Simulation summary

Hf2ZrSiO8 (C222, orthorhombic); DFT (r2SCAN); volume 12.5 Å^3/atom
cubic Ti3Sb; DFT (PBEsol); volume 17.1 Å^3/atom; vs lab value: volume = 17.76 Å³/atom (diffraction)
Nb4TaVC2N4 (Cm, monoclinic); DFT (PBEsol); volume 10.5 Å^3/atom
In4GaAlAs6 (Cm, monoclinic), at 3 GPa; DFT (LDA); volume 24.6 Å^3/atom